Calculated properties

Within DFT-PBE, ordered GaSb₀.₂₅As₀.₇₅ [P4̄3m] is found to have a volume of 25 Å³/atom.
ScSnGeSbSe3S2 [P3m1] was studied in rVV10, where its volume equals 25 Å³/atom.
Within SevenNet-0+D3(BJ) (machine-learned potential), θ-alumina is found to have a volume of 9 Å³/atom. Experimentally, it has a volume of 9.37 Å³/atom (diffraction).
Within DFT-PBE, SrCo₂As₂ [I4/mmm] is found to have a volume of 18 Å³/atom.